First-principles data

formula, symmetry, system, theory, remark, result, experimental value
LiCl, P63mc, -0.8% biaxial strain in the (0001) plane, PBEsol, -, strain energy 0.390 meV per atom; mean in-plane stress σ∥ (positive = tensile) -0.297 GPa, -
MoSSe, P3m1, -, GFN1-xTB (tight binding), doubtful: it relaxed to a cell whose proportions differ from the given one's by over 8%, hole effective mass mh* harmonically averaged over directions 1.414 m0, -
AlB₃N₄, "Imm2, no. 44", under 1 GPa pressure, r²SCAN, -, electron band mass 0.65 m0, -
PbGeCSi, "P3m1, no. 156", -, rev-vdW-DF2, -, density of electronic states g(E) within roughly 0.4 eV on either side of the Fermi level 0.206 states/eV per atom, -
NiAgCu2, I-4m2, +1.2% uniaxial strain along [110], LDA, -, volume per atom 12.0 Å³ per atom, -
manganese selenide, "P6₃/mmc, no. 194", "(10-10) biaxial strain, ε∥ = +1.5%, ε⊥ = 0", PBE, -, highest spin moment of any atom 3.952 Bohr magnetons, -
Ga2AlP2Sb, P3m1, -, mBJ, -, hole effective mass mh* harmonically averaged over directions 0.273 m0, -
Ti₄Ca₂SrBaO₁₂, "I4/mmm, no. 139", (001) in-plane biaxial strain of +3%, r²SCAN, -, "theoretical direct gap Eg,dir 2.186 eV", -
LiI, P63mc, "-2.25% biaxial strain in the (0001) plane, other dimensions held", PBE, -, "theoretical direct gap Eg,dir 4.597 eV", "LiI (P63mc): optical gap 6.12 eV (film, exciton spectrum)"
AlGa₄InSb₆, "P3m1, no. 156", -, r²SCAN, -, volume per atom 30.0 Å³ per atom, -
ordered SnS₀.₅Se₀.₅, "R-3m, no. 166", -, MACE-MPA-0 (machine-learned potential), -, volume per atom 26.4 Å³ per atom, -
K2Ag2SeTe, P4mm, "+2.4% uniaxial strain along [001], other dimensions held", PBEsol, -, strain energy 1.781 meV per atom; uniaxial normal stress (compression negative) 0.855 GPa, -
MoWGeSi₃, "Pm, no. 6", -, PET-MAD-S 1.6 (machine-learned potential), -, lowest optical phonon frequency at Γ (imaginary shown as negative) 133.2 cm-1, -
zirconium silicate, "Cm, no. 8", -, PBEsol, -, theoretical Eg 5.02 eV, ZrSiO4 (amorphous): band gap 6.0 eV
Mn4PtO5, P2/m, -, r²SCAN, -, net spin moment 0.02 μB/atom, -
GeSi₂, "P-3m1, no. 164", (0001) in-plane biaxial strain of +2.4%, MACE-MPA-0 (machine-learned potential), -, strain energy 12.91 meV per atom; mean in-plane stress σ∥ (positive = tensile) 3.859 GPa, -
Li₃K₃PAs, "R3m, no. 160", "(0001) biaxial strain, ε∥ = +1.6%, ε⊥ = 0", PBEsol, -, "theoretical direct gap Eg,dir 1.144 eV", -
ordered Cd₀.₂Zn₀.₈Se, "R3m, no. 160", -, PBE, doubtful: it includes the strain energy of another functional's geometry, ΔEf -0.66 eV/atom, -
orthorhombic barium titanate, -, (001) in-plane biaxial strain of -1%, PBE, -, strain energy 2.832 meV per atom; mean in-plane stress σ∥ (positive = tensile) -3.160 GPa, -
InSc₂YN₄, "Cm, no. 8", "ε_[100] = +1.5%, uniaxial", PBE, -, hole effective mass mh* harmonically averaged over directions 0.424 m0, -
VHf₃CN₃, "I4mm, no. 107", (001) in-plane biaxial strain of -1%, PET-OMat-S (machine-learned potential), -, volume per atom 11.2 Å³ per atom, -
Ga₃InSb₃As, "P3m1, no. 156", -, AM05, -, ΔEf -0.12 eV/atom, -
NiAs-type chromium antimonide, -, (10-10) in-plane biaxial strain of +2.4%, SCAN, -, density of electronic states g(E) within roughly 0.2 eV on either side of the Fermi level 0.452 states/eV per atom; ⟨vF⟩ 4.612 10⁵ m/s; spin polarization near the Fermi level 68.76 %; highest spin moment of any atom 3.229 Bohr magnetons, "unstrained CrSb (P63/mmc): ordered moment 2.7 μB (for Cr, 298 K, neutron diffraction)"
tetragonal dimanganese antimonide, -, (001) in-plane biaxial strain of -0.8%, SevenNet-l3i5 (machine-learned potential), -, volume per atom 16.4 Å³ per atom, unstrained Mn2Sb (P4/nmm): volume 18.17 Å³/atom (diffraction)
W3MoSe8, Imm2, -1.6% biaxial strain in the (010) plane, PBE+D3(BJ), -, strain energy 7.715 meV per atom; mean in-plane stress σ∥ (positive = tensile) -3.913 GPa, -
WSeS, P-6m2, -0.75% uniaxial strain along [11-20], SevenNet-0+D3(BJ) (machine-learned potential), -, strain energy 0.363 meV per atom; uniaxial normal stress (compression negative) -0.832 GPa, -
ordered TaSi₀.₅Ge₀.₅, "Pmmm, no. 47", -, PET-OMAD-S (machine-learned potential), -, compression modulus 176 GPa, -
4H-zinc sulfide, -, P63mc (form 1) before relaxation, PBEsol, -, ΔEf -0.83 eV/atom, "ZnS (β, F-43m): formation enthalpy -203 kJ/mol"
Au₃RbSe₂, "P-3m1, no. 164", (0001) in-plane biaxial strain of +3.6%, LDA+SOC, -, electron band mass 0.30 m0, -
CaCdAsBr, P-6m2, -, MACE-MPA-0 (machine-learned potential), -, compression modulus 39 GPa, -
Al₂NP, "P-4m2, no. 115", (110) in-plane biaxial strain of +1.6%, PBEsol, doubtful, density of electronic states g(E) within roughly 0.2 eV on either side of the Fermi level 0.108 states/eV per atom, -
VAlAs₂I₂, "Cm, no. 8", -, PBE+D3(BJ), -, density of electronic states g(E) within roughly 0.2 eV on either side of the Fermi level 0.297 states/eV per atom; spin polarization near the Fermi level 18.93 %; highest spin moment of any atom 0.802 Bohr magnetons, -